Lattice constant a, by material and method

half-Heusler LiMgBi (F-43m)
- calculated, GGA-PBEsol: 6.747 Å
- calculated, LDA: 6.668 Å
- expt.: 6.73 Å (MgAgAs type)
- expt.: 6.76 Å (antifluorite type)
- expt.: 6.75 Å (295 K, powder X-ray diffraction)
- expt.: 6.74 Å (C1_b (half-Heusler))

quadruple perovskite YV4Cu3O12
- calculated, r²SCAN: 7.289 Å
- expt.: 7.288 Å (polycrystal)

Nd3MnBi5 (P63/mcm)
- calculated, GGA-PBE: 9.641 Å
- expt.: 9.544 Å (193 K, diffraction)

Na5LaW4O16 (I41/a)
- calculated, HSE: 11.69 Å
- expt.: 11.633 Å (300 K, diffraction)

tetragonal CaTiO3 (I4/mcm)
- calculated, LDA: 5.287 Å
- calculated, GGA-PBE: 5.409 Å
- calculated, r²SCAN: 5.372 Å
- calculated, HSE: 5.362 Å
- calculated, GGA-PBEsol: 5.345 Å
- expt.: 5.498 Å (tetragonal I4/mcm, high-temperature phase, above 1498 K transition)

half-Heusler TiRhSb (F-43m)
- calculated, r²SCAN: 6.105 Å
- calculated, GGA-PBEsol: 6.067 Å
- expt.: 6.088 Å (MgAgAs type)

CsLuS2 (R-3m)
- calculated, GGA-PBE: 4.033 Å
- calculated, r²SCAN: 4.004 Å
- calculated, GGA-PBEsol: 3.951 Å
- expt.: 3.98 Å

CeRu2Si2 (I4/mmm)
- calculated, OFR2: 4.172 Å
- calculated, GGA-PBE: 4.198 Å
- calculated, LDA: 4.129 Å
- calculated, vdW-DF2: 4.317 Å
- calculated, HSE: 4.204 Å
- calculated, optB88-vdW: 4.211 Å
- calculated, r²SCAN+D4: 4.19 Å
- calculated, rev-vdW-DF2: 4.187 Å
- expt.: 4.19 Å
- expt.: 4.192 Å (ThCr2Si2 type)
- expt.: 4.197 Å (body-centred tetragonal ThCr2Si2 type, diffraction)
- expt.: 4.185 Å (diffraction)